With r2SCANh, we obtain for GeSi5 (I-4m2) (biaxially strained by -1% in the (110) plane) a calculated smallest direct gap of 1.125 eV.
Calculations on Ge2SiN4 (P2_1/m) (+3% [001] uniaxial strain, lateral dimensions fixed) with PBE0@PBE yield a calculated smallest direct gap of 4.485 eV.
Calculations on wurtzite ZnSe (P63mc) with GGA-PBE yield a calculated smallest direct gap of 1.119 eV. In the lab, it shows a band gap of 2.8 eV (wurtzite, 300 K, direct).
Calculations on Mo2Se3Te (P3m1) (-1% uniaxial strain along [11-20]) with GW (G0W0@LDA) (remark: doubtful) yield a calculated smallest direct gap of 1.288 eV. Experiment gives Mo2Se3Te (alloy, P63/mmc) an optical gap of 1.42 eV (1 layer, photoluminescence peak).
Calculations on Ge2Si (I-4m2) (biaxially strained by +2% in the (001) plane) with GFN1-xTB (tight binding) yield a calculated smallest direct gap of 0.250 eV.
Calculations on kalsilite (KAlSiO4) (P63) (-3% biaxial strain in the (11-20) plane, other dimensions held) with PBEsol+D3(BJ) yield a calculated smallest direct gap of 4.753 eV.
With MS2, we obtain for ordered Hf0.5Zr0.25Ti0.25O2 (Cmm2) (-3% [100] uniaxial strain, lateral dimensions fixed) a calculated smallest direct gap of 2.991 eV.
With GW (G0W0@PBEsol), we obtain for MgCdSSe (P3m1) a calculated smallest direct gap of 2.823 eV.
With PBE+D3, we obtain for ordered Si0.5Ge2.5N4 (Pm) a calculated smallest direct gap of 2.576 eV.
With HSE03, we obtain for stannite CZTSe a calculated smallest direct gap of 0.433 eV. In experiments on Cu2ZnSnSe4 (I-4), the band gap is 1.05 eV (single crystal, electrolyte electroreflectance).
With GW (G0W0@PBE), we obtain for CuAu-ordered GaP0.5As0.5 a calculated smallest direct gap of 1.306 eV. Measurements on GaP0.5As0.5 (alloy, F-43m) find a smallest direct gap of 2.04 eV (polycrystal, 1e+17 carriers per cm³, 300 K, electroreflectance).
With DFT-LDA, we obtain for Al6PAs3Sb2 (Pmm2) (+2.4% uniaxial strain along [010]) a calculated smallest direct gap of 0.593 eV.